Computed values

Hf₃ZrN₄ (Pm3̄m)
functional: SCAN
computed VBM–CBM gap: 0.00 eV

double perovskite Cs2AgInBr6 (Fm-3m)
functional: LDA+SOC
computed VBM–CBM gap: 0.00 eV
experiment: optical gap 2.36 eV (powder, diffuse reflectance)

Sc₃In₂N₅(100) (C2/m), 4.6 Å film
functional: PBEsol
computed VBM–CBM gap: 0.00 eV

t-zirconia(100), 10.8 Å film
functional: HSE06@PBE
computed VBM–CBM gap: 5.46 eV
experiment: bulk ZrO2 (tetragonal, P42/nmc): band gap 5.8 eV